DFT results

r2SCAN meta-GGA gives LiBa3Nb2O11B2F (Imm2) a bulk elastic modulus of 98 GPa.
r²SCAN+rVV10 predicts that Po2Te3 (P3_121) has a mass density of 7.51 g/cm^3, an energy above the convex hull of competing phases of -13 meV atom⁻¹ and a cohesive energy of the solid of 2.50 eV per atom.
r2SCAN meta-GGA gives CaB2O4(I) a volume of 11.0 Å^3/atom. In the lab, it shows a volume of 10.98 Å³/atom (diffraction).
r2SCAN meta-GGA gives the (111) surface of Cr2InTe4 (Fd-3m) a WF of 4.36 eV.
r²SCANh gives Hf2Ga3Lu4CsO15 (P3) a calculated band gap of 4.70 eV.
r2SCAN meta-GGA gives Pt3RhW2 (C2) a volume of 14.9 Å^3/atom.
r²SCAN+rVV10 gives ZnNa2I4 (Pnma) a ΔEf of -1.12 eV per atom.
r2SCAN meta-GGA gives BeTe (P4_2/mnm) a LTC in the direction of easiest heat flow at 300 K from the phonon Boltzmann equation at the r2SCAN level of 37.19 W/m-K.
r²SCAN+rVV10 predicts that the (10-2) surface of P4S6 (P21/c) has a specific surface energy of 0.18 J/m2.
r²SCAN+rVV10 gives Ru5Zn2Te12 (Pmn2_1) a bulk elastic modulus of 99 GPa.
r²SCAN+U gives FeCo4LiO8 (F-43m) a ΔEf of -1.46 eV per atom.
r²SCAN with the gap of HSE06, with independent particles predicts that Sn2AgP3 (Cmc2_1) has an extinction coefficient k of the film at 365 nm of 1.86 and a Re(ñ) of the film at 365 nm of 3.48.